Computed values

Compound; Symmetry; System; Functional; Remark; Result; measured
Rb2V2Al2O7; P1, #1; -; DFT-r2SCAN; -; maximum site-projected spin moment 1.760 Bohr magnetons; -
TaSiC2; P3m1, #156; -; SevenNet-l3i5 (machine-learned potential); -; compression modulus 200 GPa; -
TiMoN2; P-3m1; +3% uniaxial strain along [1-100], other dimensions held; MACE-MPA-0 (machine-learned potential); -; "strain energy 14.53 meV atom⁻¹; σ_uniaxial (tensile > 0) 14.90 GPa"; -
AgSn3; Pm-3m; +3% shear strain between [001] and [110]; DFT-PBEsol; doubtful; average DOS within approximately ±0.2 eV of the Fermi level 0.389 states/eV per atom; -
NaSb3O9; P6/mmm; -; DFT-PBE; -; "density ρ 4.602 g/cm^3; average nearest-neighbor distance 2.027 Å; unit-cell parameter a 7.488 Å; cell parameter along the c axis 3.956 Å; avg. NN distance at the Sb site (6 neighbors) 1.982 Å"; -
Ru5Cu2Al3; P2/m, #10; at a pressure of 20 GPa; DFT-PBEsol; -; mean atomic volume 12.0 A^3/atom; -
GeSe; -; freestanding sheet; RPBE; doubtful: it relaxed to a cell whose proportions differ from the given one's by over 8%; IP 4.85 eV; -
ordered Ba0.5Sr0.5Hf0.5Ti0.5O3; Pmmm, #47; +1% isotropic strain within the (001) plane; DFT-PBE; -; mean atomic volume 13.8 A^3/atom; -
HfSn2O6; I4/mmm, #139; -; HSE06@PBE; -; theoretical smallest valence-to-conduction band gap at the same k-point 2.588 eV; -
ordered Ca0.5Sr0.5SnO3; Amm2, #38; -; RPBE; doubtful: it includes the strain energy of another functional's geometry; relative energy vs. the P4/mmm polymorph -11.02 meV atom⁻¹; -
VNbS4; I-4m2, #119; -; DFT-PBE; doubtful: it includes the strain energy of another functional's geometry; ΔHf -0.68 eV per atom; -
LiCl; P63mc, #186; -; PET-OMAD-S (machine-learned potential); -; mean atomic volume 20.1 A^3/atom; LiCl (Fm-3m): volume = 17.00 Å³/atom (diffraction)